DFT results

As measured, Sb2Se3 (Pnma) has a volume of 27.09 Å³/atom (diffraction). At the PET-OMATPES (a learned potential that was trained on r²SCAN), at its own relaxed structure and not DFT's level, orthorhombic Sb2Se3 in No. 62 shows a cell volume per atom of 29.0 Å³ per atom.

In the lab, KInS2 (C2/c) shows a volume of 27.91 Å³/atom (diffraction). According to DFT-r2SCAN, KInS2 in No. 15 has a cell volume per atom of 28.5 Å³ per atom.

At the r²SCAN-L level, Pd3Si in Pnma shows a cell volume per atom of 14.8 Å³ per atom.

When InGaO3 (P63/mmc) is measured, the volume is 11.42 Å³/atom (diffraction). At the rVV10 level, hexagonal InGaO3 shows a cell volume per atom of 12.1 Å³ per atom.

Experimentally, Li(H2SeO3)(HSeO3) (Pc) has a volume of 10.82 Å³/atom (diffraction). At the PBE+D3 level, Li(H2SeO3)(HSeO3) in No. 7 shows a cell volume per atom of 10.8 Å³ per atom.

In experiments on ZrRu (Pm-3m), the volume is 17.16 Å³/atom (diffraction). According to DFT-PBEsol, B2 ZrRu in Pm-3m has a cell volume per atom of 16.9 Å³ per atom.

Measurements on PbCrO4 (P21/c) find a volume of 14.62 Å³/atom (diffraction). According to PBE+U, crocoite (PbCrO4) has a cell volume per atom of 15.6 Å³ per atom.

Experiment gives TmCd (Pm-3m) a volume of 24.21 Å³/atom (diffraction). According to r²SCAN+D4, CsCl-type TmCd has a cell volume per atom of 24.4 Å³ per atom.

As measured, K2SO4 (Pnma) has a volume of 15.52 Å³/atom (296 K, diffraction). According to vdW-DF2, K2SO4 in No. 62 has a cell volume per atom of 16.1 Å³ per atom.

Measurements on Mo2N (I41/amd) find a volume of 11.76 Å³/atom (diffraction). According to r²SCAN0, tetragonal Mo2N has a cell volume per atom of 11.7 Å³ per atom.

According to PBE0, half-Heusler ErPdSb has a cell volume per atom of 23.0 Å³ per atom.

Experimentally, BaZrO3 (Pm-3m) has a volume of 14.73 Å³/atom (diffraction). According to HSE06+D3, cubic perovskite BaZrO3 has a cell volume per atom of 14.4 Å³ per atom.

In experiments on Nb3Sn (Pm-3n), the volume is 18.49 Å³/atom (diffraction). According to DFT-HSE06, A15 Nb3Sn has a cell volume per atom of 18.4 Å³ per atom.

When MgTe (P63mc) is measured, the volume is 32.42 Å³/atom (diffraction). At the HSE06+D3 level, wurtzite MgTe shows a cell volume per atom of 32.1 Å³ per atom.

When ZnGeP2 (I-42d) is measured, the volume is 20.05 Å³/atom (diffraction). At the revTPSS level, chalcopyrite ZnGeP2 in No. 122 shows a cell volume per atom of 20.0 Å³ per atom.

In experiments on GdFeO3 (Pnma), the volume is 11.50 Å³/atom (diffraction). At the DFT-PBEsol level, GdFeO3 in Pnma shows a cell volume per atom of 11.2 Å³ per atom.

When Ba3GeS5 (Pnma) is measured, the volume is 27.49 Å³/atom (296 K, diffraction). At the PBE0 level, Ba3GeS5 in No. 62 shows a cell volume per atom of 27.9 Å³ per atom.

At the DFT-PBEsol level, C14 ZrAl2 shows a cell volume per atom of 17.3 Å³ per atom.

When AgSbO3 (Fd-3m) is measured, the volume is 13.44 Å³/atom (298 K, diffraction). At the AM05 level, cubic pyrochlore AgSbO3 shows a cell volume per atom of 13.7 Å³ per atom.

As measured, PrLuSe3 (Cmcm) has a volume of 25.67 Å³/atom (193 K, diffraction). According to BEEF-vdW, PrLuSe3 in No. 63 has a cell volume per atom of 27.1 Å³ per atom.

In the lab, ZnCO3 (R-3c) shows a volume of 9.39 Å³/atom (diffraction). According to B3LYP, smithsonite (ZnCO3) in R-3c has a cell volume per atom of 9.7 Å³ per atom.

In experiments on GeTe (Fm-3m), the volume is 27.27 Å³/atom (diffraction). At the MS2 level, alpha-GeTe in No. 160 shows a cell volume per atom of 26.0 Å³ per atom.

Experimentally, Fe2O3 (R-3c) has a volume of 10.09 Å³/atom (diffraction). According to r²SCAN+U, at 300 K with vibrations, alpha-Fe2O3 in No. 167 has a cell volume per atom of 10.2 Å³ per atom.

In the lab, Mn3Sn (P63/mmc) shows a volume of 15.77 Å³/atom (diffraction). At the B3LYP level, Mn3Sn in No. 194 shows a cell volume per atom of 18.7 Å³ per atom.